First-principles data

* TiWN2 in P-6m2: DFT (PBEsol) volume 9.8 Å³ per atom
* cubic PbTiO3 in Pm-3m: SevenNet-0 (machine-learned potential) volume 12.5 Å³ per atom [experiment: PbTiO3 (P4mm): volume 12.63 Å³/atom (diffraction)]
* zinc-blende CdTe in F-43m, +2.4% biaxial strain in the (001) plane: bond-order (force field) volume 34.8 Å³ per atom [experiment: unstrained CdTe (F-43m): volume 34.01 Å³/atom (diffraction)]
* zinc blende GaSb in F-43m, uniaxial [110] strain of -1.5%: DFT-LDA volume 27.5 Å³ per atom
* Pb3SSe2 in P-3m1: DFT (PBEsol) volume 27.5 Å³ per atom
* Zr5Sn3Se in P63/mcm, (0001) in-plane biaxial strain of +1.6%: DFT (PBEsol) volume 21.5 Å³ per atom
* Li2PbO2 in P212121: DFT (PBEsol) volume 13.3 Å³ per atom
* Sr2RuZrO6 in I4/m: MACE-MPA-0 (machine-learned potential) volume 13.5 Å³ per atom
* Li2Ce in Fd-3m: DFT (PBEsol) volume 22.3 Å³ per atom
* Ba3SrNb2O9 in P63/mmc, (0001) in-plane biaxial strain of -0.75%: r2SCAN meta-GGA volume 16.5 Å³ per atom [experiment: unstrained Ba3SrNb2O9 (P63/mmc): volume 16.33 Å³/atom (diffraction)]
* TlNaH2O2 in Pm: MACE-MPA-0 (machine-learned potential) (remark: doubtful: it relaxed to a cell whose proportions differ from the given one's by over 8%) volume 17.3 Å³ per atom
* WGeSi in Cm, uniaxial [010] strain of +1%: DFT-LDA volume 14.0 Å³ per atom
* VNbS4 in Cmmm, (001) in-plane biaxial strain of +2%: MACE-MPA-0 (machine-learned potential) volume 19.4 Å³ per atom
* Ni2ZnGe in Fm-3m: DFT (PBEsol) volume 11.7 Å³ per atom
* ordered In0.5Ga0.5P0.5As0.5 in Pm, (100) in-plane biaxial strain of -1.2%: optB88-vdW volume 25.0 Å³ per atom
* FeNiSi2 in P21, uniaxial [100] strain of +2%: DFT (PBE) volume 11.2 Å³ per atom